r²SCAN+U+rVV10 predicts that delafossite copper(I) gallium oxide has a bulk modulus of 176 GPa. Measurements on it find a bulk modulus of 202 GPa (delafossite, powder).
r2SCAN predicts that Bi2GaO5 (C2/c) has a bulk modulus of 87 GPa.